Calculations on Nb₂Rh₂BiSb in P4̄m2, no. 115 with AM05 (remark: doubtful) yield a cell volume per atom of 19.9 Å3/atom.

With r²SCAN+SOC, we obtain for Ta₄TiW₅ in P4/mmm, no. 123 a cell volume per atom of 16.6 Å3/atom.

With PBEsol, we obtain for AgCoIn₂Bi₂ in F222, no. 22 a cell volume per atom of 21.7 Å3/atom.

In the lab, CdIn2O4 (Fd-3m) shows a volume of 13.75 Å³/atom (diffraction). With HSE06, we obtain for spinel cadmium indium oxide a cell volume per atom of 13.9 Å3/atom.

With BEEF-vdW, we obtain for CoRuPd4Al6 in I4/mmm a cell volume per atom of 14.0 Å3/atom.

With r²SCAN, we obtain for Zr8CuAgGa2 in P422 a cell volume per atom of 20.2 Å3/atom.

Calculations on MgGa₂S₂Te₂ in C2, no. 5 with PBEsol yield a cell volume per atom of 26.5 Å3/atom.

Calculations on CdPbF₆ in R3̄, no. 148 with r²SCAN yield a cell volume per atom of 12.1 Å3/atom.

With PBEsol, we obtain for SrHfPtAs₂ in I4̄m2, no. 119 a cell volume per atom of 22.0 Å3/atom.

With PBEsol, we obtain for Hf₆C₂O in P3̄1m, no. 162 a cell volume per atom of 15.5 Å3/atom.

Calculations on VMoN₂ in P312, no. 149 with r²SCAN-L yield a cell volume per atom of 9.4 Å3/atom.

With HISS+SOC, we obtain for discandium trisulfide in C2/c, no. 15 a cell volume per atom of 21.2 Å3/atom.

Calculations on BaSrPtGa in R3m, no. 160 with HSE06 yield a cell volume per atom of 36.9 Å3/atom.

With r²SCAN, we obtain for CaHgAs in P1̄, no. 2 a cell volume per atom of 25.7 Å3/atom.

In experiments on KCuTe (P63/mmc), the volume is 28.57 Å³/atom (diffraction). Calculations on KCuTe in P63/mmc with LDA yield a cell volume per atom of 26.5 Å3/atom.

In experiments on unstrained Y2In (P63/mmc), the volume is 28.26 Å³/atom (diffraction). With PET-OMat-S (machine-learned potential), we obtain for Y₂In in P6₃/mmc, no. 194 (-1.2% uniaxial strain parallel to [11̄00]) a cell volume per atom of 28.3 Å3/atom.